Computed values

[DFT (PBE)] rock-salt MgS (space group Fm-3m, No. 225), pressurized to 15 GPa: computed band-gap energy = 3.06 eV
[DFT (PBEsol)] CdHgS2 (space group P3m1, No. 156): mean atomic volume = 25.2 Å^3/atom
[DFT (PBE)] monteponite (CdO) (remark: doubtful): electronic density of states near the Fermi level (within about 0.2 eV) = 0.039 states/eV per atom
[DFT (PBEsol)] WVC2 (space group R3m, No. 160): direction-averaged ρλ = 8.833 10⁻¹⁶ Ω m², product of resistivity and electron mean free path in the ab plane = 8.718 10⁻¹⁶ Ω m², ρ × λ parallel to the c axis = 9.073 10⁻¹⁶ Ω m², Poisson's ratio (Voigt–Reuss–Hill average) = 0.393, polycrystalline longitudinal sound velocity = 5.907 km s⁻¹, polycrystalline transverse sound velocity = 2.483 km s⁻¹
[DFT (PBEsol)] LaRu2Si2 (space group Fmmm, No. 69): mean atomic volume = 17.3 Å^3/atom
[DFT (PBEsol)] inverse perovskite Ti3InC: mean atomic volume = 14.8 Å^3/atom
[DFT-LDA] A15 V3Pt (space group Pm-3n, No. 223): mean atomic volume = 13.1 Å^3/atom; vs experiment: volume = 13.89 Å³/atom (diffraction)
[PET-OMAD-S (machine-learned potential)] fluorite-type PtGa2 (remark: without LO-TO splitting): highest-frequency Γ mode without LO–TO splitting = 171 1/cm